## InNbO4 (P2/c)
GGA-PBEsol results
average volume per atom: 12 Å3/atom
expt.: volume = 11.96 Å³/atom (diffraction)

## tetragonal Mg₄RbP₂As (P4/mmm)
PBEsol+D3(BJ) results
electron effective mass m*: 0.33 m_0

## TlAl3P4 (P3m1)
GGA-PBEsol results
softest optical mode frequency at q = 0 (negative if unstable): 45.05 cm-1

## CsPdH3 (P63/mmc)
HSE results
computed band gap: 0.0 eV

## cubic intermetallic LiTaRuPb (F4̄3m)
HSE results
computed band gap: 1.4 eV

## cubic ordered Sc₀.₂₅In₀.₇₅N (P4̄3m)
GGA-PBEsol results
computed band gap: 1.1 eV

## orthorhombic intermetallic IrRh₃ (Pmmm)
OFR2 results
enthalpy of formation: 0.0 eV per atom

## Sc3Pd2Zn3 (P-62m)
TM results
average DOS within approximately ±0.2 eV of the Fermi level: 0.633 states/eV per atom

## trigonal GeSi₅C₆ (P3m1)
PET-OMat-S (machine-learned potential) results
average lattice thermal conductivity at 300 K: 187.4 W m⁻¹ K⁻¹
in-plane (⊥ c) lattice thermal conductivity at 300 K: 231.5 W m⁻¹ K⁻¹
lattice thermal conductivity in the c direction at 300 K: 99.32 W m⁻¹ K⁻¹
average lattice thermal conductivity of the isotopically pure crystal at 300 K: 235.6 W m⁻¹ K⁻¹

## monoclinic InGeBi (Cm)
r²SCAN results
average volume per atom: 26 Å3/atom

## monoclinic In₂NaI₂Cl (C2/c)
HSE results
remark: doubtful: it includes the strain energy of another functional's geometry
mixing enthalpy with respect to Immm NaIn₂I₃ and Immm NaIn₂Cl₃: -6.700 meV atom⁻¹

## Ca3Ag2Cu (Cmmm)
r²SCAN results
electron-phonon coupling constant λ: 0.421
mean free path of electrons at 300 K: 8.004 nm

## NiAsTe (Pmn21), on the lattice of NiAsSe
r²SCAN results
average DOS within approximately ±0.2 eV of the Fermi level: 0.452 states/eV per atom

## tetragonal rubidium magnesium silver telluride RbMgAgTe₂ (I4̄m2)
GGA-PBEsol results
compression modulus: 23 GPa

## rhombohedral Lu₆TeO₁₂ (R3̄)
GGA-PBEsol results
density ρ: 9.415 g/cm3
mean nearest-neighbour distance: 2.071 angstrom
unit-cell parameter a: 9.585 angstrom
lattice constant c: 9.106 angstrom
⟨d_NN⟩ (Lu site, 7-fold coordination): 2.292 angstrom

## trigonal Zr₃S₂Te₄ (P3m1)
r²SCAN+rVV10 results
computed band gap: 0.0 eV